Within r2SCAN+SOC, the Ag_Zn defect in Ru₂ZnAl₃ in No. 123 (sublattice concentration 1/4) is found to have a ΔE_sub of 0.3 eV.
The O_F defect in YSeF (yttrium fluoroselenide) in No. 129 (sublattice concentration 1/16) was studied in PBEsol, where its ΔE_sub equals 1.3 eV.
KVS₂O₈ in No. 148 was studied in LC-ωPBE, where its computed gap between the highest occupied and lowest unoccupied levels equals 9.333 eV and its largest local magnetic moment (spin contribution) equals 1.680 Bohr magnetons.
Mg₂RhAu in No. 225 was studied in HSE06 (remark: doubtful: it includes the strain energy of another functional's geometry), where its ΔE_f equals -0.6 eV per atom.
Within PBEsol, the V_Ga[0] defect (site 3 of 3) in Ga₃Al₃N₅P in No. 8 (36-atom cell, chemical potentials of the pure elements) is found to have a defect formation energy of 5.7 eV.
CaSnO3 in Cmcm was studied in MACE-MPA-0 (machine-learned potential), where its Voigt–Reuss–Hill shear modulus equals 64.28 GPa, its Young's modulus (Voigt–Reuss–Hill average) equals 165.1 GPa, its Voigt-Reuss-Hill Poisson ratio ν_VRH equals 0.284, its longitudinal wave speed c_L in a polycrystal equals 6.262 km s⁻¹, its polycrystalline shear wave velocity equals 3.437 km s⁻¹ and its θ_D from elastic constants equals 490.0 K. Experimentally, CaSnO3 (Pnma) has a shear modulus of 88 GPa (powder, ultrasonic interferometry). Experimentally, CaSnO3 (orthorhombic, Pnma) has a longitudinal speed of sound of 6.97 km/s (polycrystal). Experimentally, CaSnO3 (perovskite structure, Pnma) has a transverse speed of sound of 3.87 km/s (polycrystal).
The V_Mn[0] defect in TiMn₂Sb in No. 225 (32-atom simulation cell) was studied in r2SCAN (remark: doubtful), where its mean outward relaxation of the nearest neighbours around the defect equals -0.053 Å and its max. displacement of host atoms equals 0.090 Å.
Within r2SCAN+rVV10, the (001) surface plane of YGe in No. 141 (16.0 Å thin film) is found to have a work function of 2.7 eV.
Within r2SCAN, the (10-11) surface of Ni in R-3m (10.5 Å film) is found to have a surface energy σ of 2.2 J m⁻². Experimentally, Ni (Fm-3m) has a mean surface energy of 2.3 J/m².
The (010) surface plane of Au₄ZnGe in No. 70 (6.7 Å thin film) was studied in HSE06, where its work function equals 4.8 eV.
Within HSE06, the Pt_Ir defect in BaIr₂Ga₉ in No. 191 (sublattice concentration 1/4) (remark: doubtful: it includes the strain energy of another functional's geometry) is found to have a ΔE_sub of 0.3 eV.
Sc₅BiSe₄ in No. 71 was studied in PBEsol, where its θ_D from elastic constants equals 317.3 K.
Within MS1, Ta2Mo3Fe in R-3m is found to have a density of electronic states g(E) within roughly 0.4 eV on either side of the Fermi level of 0.896 states/eV per atom, a spin polarization near E_F of 10.23 % and a largest local magnetic moment (spin contribution) of 2.302 Bohr magnetons.
The V_Pb[0] defect (3-fold site) in PbZnS₂ in No. 156 (32-atom cell, chemical potentials of the pure elements) was studied in r2SCAN+D3(BJ), where its defect formation energy equals 3.5 eV.
The V_N[0] defect (4-fold site) in RbCaH₆N₃ in No. 15 (44-atom cell, chemical potentials of the pure elements) was studied in HSE06 (remark: doubtful: it includes the strain energy of another functional's geometry), where its defect formation energy equals 3.0 eV.
Within PBEsol+D3, the (10-10) surface plane of InAl₂P₂As in No. 186 (6.9 Å thin film) is found to have a computed bandgap of 1.0 eV.